DFT results

Calculations on PdCuBiO (No. 129) with GGA-PBEsol yield a min. optical phonon freq. at Γ (imag. as negative) of 37.29 cm-1.
Calculations on BaAlCuAs2 (No. 119) with HSE (remark: without LO-TO splitting) yield an ω_max(Γ) of 347 cm-1.
Experimentally, unstrained Ba2LaNbO6 (C2/m) has a volume of 16.10 Å³/atom (diffraction). With PET-MAD-S 1.6+D3(BJ) (machine-learned potential), we obtain for Ba2LaNbO6 (No. 12) (uniaxial strain ε = +1% along [010]) a mean atomic volume of 16 Å³/atom.
Calculations on TiAs (No. 129) with AM05 yield an electronic density of states near the Fermi level (within about 0.2 eV) of 0.661 states/eV per atom and a mean magnitude of the group velocity on the Fermi surface of 3.814 10⁵ m/s.
Calculations on Pb2SeTe (No. 25) with HSE (remark: without LO-TO splitting) yield an ω_max(Γ) of 94 cm-1.
With GGA-PBEsol, we obtain for V2Ni4AlGa5 (I4/mmm) an isotropic aggregate VP of 5.785 km/s, a transverse sound velocity vt of the polycrystalline aggregate of 2.974 km/s and a Debye temperature from elastic constants of 428.6 K.
Experiment gives ZnS (F-43m) a highest zone-centre phonon of 277 cm⁻¹ (Raman scattering at room temperature). With GGA-PBEsol, we obtain for ZnS (No. 156) (remark: without LO-TO splitting) an ω_max(Γ) of 339 cm-1.
With vdW-DF3-opt2, we obtain for Mg2ZrO4 (Imma) a mean atomic volume of 12 Å³/atom.
Calculations on LaPtAs (No. 194) with GGA-PBEsol yield a G_Hill of 43.67 GPa, an aggregate Young's modulus Y (VRH) of 116.0 GPa, an elastic modulus C11 of 209.7 GPa, an elastic modulus C12 of 119.8 GPa, an elastic modulus C13 of 68.74 GPa and an elastic modulus C33 of 132.5 GPa.
With r²SCAN, we obtain for Sc2RuIn (P4/mmm) (at 3 GPa) a min. optical phonon freq. at Γ (imag. as negative) of 116.8 cm-1.
Calculations on Ba4CdTe5 (No. 139) (lattice fixed to that of Ba4SrTe5) with GGA-PBEsol (remark: without LO-TO splitting) yield an ω_max(Γ) of 146 cm-1.
Calculations on LaAuGa6 (No. 123) ((100) biaxial strain, ε = +1%) with PET-OMat-S (machine-learned potential) yield a mean atomic volume of 21 Å³/atom.
Calculations on Mg3ZnSe4 (Amm2) (+2% biaxial strain in the (010) plane) with CHGNet 0.3.0 (machine-learned potential) yield an E_strained − E_unstrained of 2.485 meV/atom and an average in-plane normal stress (+ tensile, − compressive) of 0.719 GPa.
Calculations on SnSi4Ge2C (No. 8) with LDA yield a min. optical phonon freq. at Γ (imag. as negative) of 53.51 cm-1.
Calculations on CsRbHCl (No. 160) ((0001) biaxial strain, ε∥ = +1.6%, ε⊥ = 0) with PET-OMat-S (machine-learned potential) yield a min. optical phonon freq. at Γ (imag. as negative) of 43.54 cm-1.
With SevenNet-l3i5 (machine-learned potential), we obtain for LaPdAg2 (No. 160) a mean atomic volume of 23 Å³/atom.
Calculations on Ba2VO4 (No. 139) ((100) biaxial strain, ε = +1%) with PBEsol+SOC yield an electronic density of states near the Fermi level (within about 0.2 eV) of 0.558 states/eV per atom, a maximum site-projected spin moment of 0.705 μ_B and a maximum absolute local orbital moment of 0.043 μ_B.
Calculations on CaMgAl4 (F-43m) with PET-OMAD-S (machine-learned potential) yield a formation enthalpy of -0.2 eV per atom.
Calculations on CsRb2As (Fm-3m) with r²SCAN yield a mean atomic volume of 39 Å³/atom.
Calculations on In3GaN2As2 (No. 8) with GGA-PBEsol yield a G_Hill of 36.75 GPa, an aggregate Young's modulus Y (VRH) of 96.77 GPa, a ν_VRH of 0.317, a hardness (Vickers, empirical estimate) of 5.549 GPa, an isotropic aggregate VP of 4.681 km/s and a transverse sound velocity vt of the polycrystalline aggregate of 2.425 km/s.
With GGA-PBEsol, we obtain for SnSSe (No. 109) a min. optical phonon freq. at Γ (imag. as negative) of 48.92 cm-1, an average lattice thermal conductivity at 300 K of 4.095 W m-1 K-1, an in-plane (⊥ c) lattice thermal conductivity at 300 K of 4.140 W m-1 K-1, a c-axis lattice thermal conductivity at 300 K of 4.006 W m-1 K-1 and a directionally averaged lattice thermal conductivity at 300 K without isotope scattering of 4.145 W m-1 K-1.
Calculations on AgGaSTe (No. 24) with GGA-PBEsol yield a CBM effective mass of 0.08 mₑ.
With r²SCAN, we obtain for CdScGaSe2Te2 (No. 5) a min. optical phonon freq. at Γ (imag. as negative) of 42.62 cm-1, an ε∞ (isotropic average) of 6.621 and a direction-averaged n(0) of 2.573.
With GGA-PBEsol, we obtain for CsNaSe (No. 187) a bulk modulus B of 18 GPa.